AlAs [P42/mnm] was studied in optB88-vdW, where its computed maximum bandgap in the neighbourhood of the Fermi energy equals 1.415 eV and its computed energy gap between occupied and unoccupied states equals 1.415 eV. In experiments on AlAs (F-43m), the band gap is 2.16 eV.

Within HSE06, GaCd2CuS4 [I-42m] is found to have an average volume per atom of 22.1 Å3/atom.

Within r2SCAN+D3(BJ), a sheet of HfZr2Se3Te3 [Cm] (1 layer) is found to have a heat of formation of -1.20 eV per atom.

Within PBEsol, PtNi3Pd2Si4 [Amm2] is found to have an average volume per atom of 12.5 Å3/atom.

A thin (110)-oriented layer of Au4MnY (thickness ≈ 8 Å, Cu substituted for the outermost Au) was studied in PBEsol, where its work function equals 3.87 eV.

Within r2SCAN, NbZrCN [P3m1] is found to have a heat of formation of -1.23 eV per atom.

Within HSE06, AlZnMg6 [Cmmm] is found to have a computed energy band gap of 0.00 eV.

Ag incorporated on the Mg sublattice (Ag(Mg)) in rock-salt magnesia (1-in-16 replacement) was studied in HSE06 (remark: doubtful: it includes the strain energy of another functional's geometry), where its substitutional energy equals 7.47 eV.

the (0001) ZrHf3Mg3 surface [P63/m] (thickness t = 7.4 Å) was studied in r2SCAN, where its work function equals 4.01 eV.

Ga3PAsSb [Cmc21] was studied in PBEsol (remark: without LO-TO splitting), where its ω_max(Γ) equals 351 cm^-1.

Nb6Sc4Ge5As [Amm2] (widely separated impurity pair) was studied in SG4, where its electronic density of states near the Fermi level (within about 0.4 eV) equals 0.546 states/eV per atom.

InLuI6 [C2] was studied in rev-vdW-DF2, where its effective mass of electrons equals 1.16 m0.

Within rVV10, a 2D sheet of indium monotelluride (InTe) [R-3m] (1L) is found to have an effective mass of electrons of 0.13 m0.

the (100) LiKS surface [P4/nmm] (thickness t = 12.8 Å) was studied in HISS, where its computed minimum direct energy gap equals 3.797 eV.

MnBaP2S8 [P-3] was studied in HSE06, where its computed energy gap between occupied and unoccupied states equals 0.519 eV and its maximum local spin moment equals 3.677 μB.

Within PBE0@PBE, a 2D sheet of indium monosulfide (InS) is found to have an E_vac − E_VBM of 7.19 eV.